| formula | space group | case | experimental value | method | calculated band gap [eV] |
|---|---|---|---|---|---|
| BC8 germanium | - | - | - | rSCAN | 0.00 |
| 1T-HfSe2 | P-3m1 | sheet, 3 layers | bulk HfSe2 (P-3m1): band gap = 1.1 eV | LDA+SOC | 0.20 |
| β-trigermanium tetranitride | P63/m | (0001) surface, 4.6-Å-thick slab | - | HSE06@PBE | 1.45 |
| Ni4LuP2 | P42/mnm | (001) surface, 5.3-Å-thick slab | bulk Ni4LuP2 (P42/mnm): band gap = 0 eV (a metal, no gap) | r²SCAN | 0.00 |
| AlCu | R-3m | (11-20) surface, 6.9-Å-thick slab | bulk AlCu (C2/m): band gap = 0 eV (metallic, no gap) | WC | 0.00 |
| CuPt-ordered GaP0.5As0.5 | - | (11-20) surface, 5.9-Å-thick slab | bulk GaP0.5As0.5 (alloy, F-43m): band gap = 2.0 eV (300 K) | PBEsol+D3(BJ) | 0.23 |
| Sn2Te2SSe | Cm | - | - | r²SCAN | 0.00 |
| ThSiO4 | I41/amd | (100) surface, 10.7 Å film | - | r2SCAN+D4 | 4.93 |
| Al3In2P3As2 | R3m | - | - | HSEsol | 1.98 |
| Nb2Ti2ZrHfN6 | C2 | - | - | LDA | 0.00 |
| C (carbon) | Fd-3m | (111) surface, H-capped slab of thickness 4.1 Å | bulk C (diamond, Fd-3m): band gap = 5.5 eV (300 K) | PBEsol | 3.05 |
| Mo3TeSe5 | - | 2D slab | - | PBEsol | 1.39 |
| ordered NiGe0.5Si0.5 | Pmn21 | (100) surface, 3.4-Å-thick slab | - | LDA | 0.00 |
| w-boron nitride | P63mc | (10-10) surface, 4.4-Å-thick slab | bulk BN (phase not stated): band gap = 6.4 eV (300 K, indirect) | non-SCC DFTB+LJ (tight binding) | 3.80 |
| Ga3As2Sb | Imm2 | (100) surface, 8.3-Å-thick slab | - | PBE | 0.94 |
| B1 lithium chloride | - | (110) surface, 9.1-Å-thick slab | bulk LiCl (NaCl structure, Fm-3m): band gap = 9.4 eV | HSE06@PBE | 6.27 |
| CdCl2 (cadmium dichloride) | R-3m | 2D slab, thickness 1 layer | bulk CdCl2 (R-3m): band gap = 6.4 eV (single crystal, near-normal-incidence reflectance) | PBEsol | 3.88 |
| ordered Sn0.5Si0.5O2 | P-421m | (100) surface, 6.7-Å-thick slab | - | HSE06@PBE | 3.65 |
| TaWSi4 | C2/m | (100) surface, 12.0 Å film | - | r²SCAN | 0.00 |
| wurtzite GaP | P63mc | - | GaP (P63mc): band gap = 2.19 eV (nanostructure, film, 10 K, photoluminescence excitation) | PBE | 1.29 |
| FeCo | - | film, in (110) orientation,, roughly 10 Å in thickness, outermost Fe sites occupied by Al | - | PBEsol | 0.00 |
| Sr2H3I | P-3m1 | (11-20) surface, 6.4-Å-thick slab | - | PBE | 2.67 |
| Pd3Sb2Se2 | C2/m | - | - | PW91 | 0.00 |
| ordered GeS0.2Te0.8 | Cm | - | - | PBEsol | 0.33 |